Simulation summary

formula & space group & method & volume [Å³/atom] & lab value \\
\hline
LiAg2AsO4 & I-42m & DFT-PBE & 13.8 & - \\
beta-tin germanium & I4$_1$/amd & PET-OMat-S (machine-learned potential) & 19.3 & Ge (Fd-3m): volume = 22.63 Å³/atom (298 K, diffraction) \\